Simulation summary

At the PET-OMAD-S (machine-learned potential) level, ZrRhAl5 in P4/mmm shows a volume of 16.6 Å³/atom. At the vdW-DF level, N in P6$_{3}$/mmc shows a volume of 20.4 Å³/atom. According to GGA-PBEsol, CrCo$_{2}$Ge Heusler alloy has a volume of 11.3 Å³/atom. At the r²SCAN level, Mg3HgS3Se in Amm2 shows a volume of 24.3 Å³/atom. According to r²SCAN, In$_{5}$MnPt$_{6}$ in Immm has a volume of 17.3 Å³/atom. According to rVV10, SnVS$_{2}$Se$_{2}$ in P-3m1 has a volume of 22.5 Å³/atom. According to GGA-PBEsol, MgSnBi2 in I-42d has a volume of 37.3 Å³/atom. According to GGA-PBEsol, Ru3CoCu6Al2 in Cm (+4.5% uniaxial strain along [010]) has a volume of 12.3 Å³/atom. At the SevenNet-l3i5 (machine-learned potential) level, SrGeP$_{2}$O$_{8}$ in C2/m (-2.4% biaxial strain in the (001) plane) shows a volume of 12.3 Å³/atom. When unstrained SrGeP2O8 (C2/c) is measured, the volume is 12.17 Å³/atom (293 K, diffraction). According to r²SCAN, Ag$_{2}$Te$_{2}$Se in C2/m (-1.5% biaxial strain in the (001) plane) has a volume of 26.0 Å³/atom. At the r²SCAN level, Cu8Ge in I4/mmm (+0.5% biaxial strain in the (001) plane) shows a volume of 11.9 Å³/atom. According to PET-MAD-S 1.6+D3(BJ) (machine-learned potential), Sr$_{4}$As$_{2}$ClBr in P2/m (P2/m order with 46% unlike pairs) has a volume of 31.5 Å³/atom. According to r²SCAN, ZrCr$_{6}$Ge$_{6}$ in P6/mmm (-1.5% uniaxial strain along [0001]) has a volume of 13.7 Å³/atom. At the PBEsol+D4 level, Al$_{3}$Te$_{2}$Se$_{2}$ in C2/m (-0.75% biaxial strain in the (100) plane) shows a volume of 22.1 Å³/atom. According to GGA-PBEsol, Cr$_{2}$AgCu in P4/mmm has a volume of 13.3 Å³/atom. According to r2SCAN+D3(BJ), Re$_{3}$S$_{5}$Se in P3m1 has a volume of 18.6 Å³/atom. At the r²SCAN level, Ga$_{2}$S$_{3}$ in I4$_{1}$md (+1% uniaxial strain along [001]) shows a volume of 24.6 Å³/atom. In experiments on unstrained Ga2S3 (Cc), the volume is 21.34 Å³/atom (294 K, diffraction). According to HSE, CdSiP2 in I-42d has a volume of 21.2 Å³/atom. According to r²SCAN, W$_{3}$Si$_{5}$C$_{8}$ in P3m1 has a volume of 11.3 Å³/atom. According to SevenNet-l3i5 (machine-learned potential), rutile TiO$_{2}$ has a volume of 10.7 Å³/atom. Experiment gives TiO2 (P42/mnm) a volume of 10.41 Å³/atom (diffraction). According to PET-OMAD-S (machine-learned potential), MoIr$_{2}$Co in Cmcm (+0.75% biaxial strain in the (001) plane) has a volume of 13.4 Å³/atom. At the r²SCAN level, Ca$_{2}$RuO$_{4}$ in Cmce (at 4 GPa) shows a volume of 12.2 Å³/atom. As measured, Ca2RuO4 (Pbca) at ambient pressure has a volume of 12.69 Å³/atom (diffraction). According to DFT-LDA, MgPbSnTe$_{3}$ in P3m1 (+1.5% uniaxial strain along [0001]) has a volume of 29.3 Å³/atom. According to GGA-PBEsol, ZnSbP in R3m has a volume of 19.9 Å³/atom. According to GGA-PBEsol, TiNi$_{5}$Cu$_{2}$ in I4/mmm (+1.6% biaxial strain in the (001) plane) has a volume of 11.1 Å³/atom. At the SCAN level, RbBaP in F-43m shows a volume of 39.4 Å³/atom. According to HSE, chalcopyrite CdGeP2 in I-42d (+1.6% biaxial strain in the (110) plane) has a volume of 23.0 Å³/atom. Experimentally, unstrained CdGeP2 (I-42d) has a volume of 22.15 Å³/atom (diffraction). According to DFT-LDA, CaPb$_{3}$ in Pm-3m has a volume of 27.5 Å³/atom. Measurements on it find a volume of 29.25 Å³/atom (diffraction). At the rev-vdW-DF2 level, CoNiCl$_{6}$ in P-31m (+1% uniaxial strain along [0001]) shows a volume of 21.3 Å³/atom. At the HSE06+D3 level, FeNb$_{2}$S$_{6}$ in Cm (-1.6% uniaxial strain along [010]) shows a volume of 18.0 Å³/atom. At the r²SCAN level, HfZrIr$_{2}$Co$_{2}$In$_{2}$ in P-4m2 (-2.4% biaxial strain in the (001) plane) shows a volume of 16.1 Å³/atom. According to r²SCAN, Pt5Au in Cmmm has a volume of 15.7 Å³/atom.